DFT results

With r2SCAN, we obtain for Ti5In2Sb (I4/mmm) a volume per atom of 18.3 Å3/atom.
Calculations on Mg3Si4O10(OH)2 (P-1) with r²SCAN+rVV10 yield a volume per atom of 10.6 Å3/atom. Experimentally, it has a volume of 10.12 Å³/atom (diffraction).
With r²SCAN+rVV10, we obtain for Na3GdI3Br3 (Cm) a volume per atom of 33.9 Å3/atom.
Calculations on YTe2 (P4/nmm) with r²SCAN+rVV10 yield a volume per atom of 28.9 Å3/atom.
With r2SCAN, we obtain for IrZnIn (Pmmm) a volume per atom of 19.0 Å3/atom.
Calculations on inverse spinel Zn2SnO4 (Imma) with r2SCAN yield a volume per atom of 11.6 Å3/atom.
With r2SCAN, we obtain for ordered In0.5Al0.5Se (I4/mcm) a volume per atom of 25.7 Å3/atom.
Calculations on Lu31ScO32(O2)16 (Cm) with r2SCAN yield a volume per atom of 12.1 Å3/atom.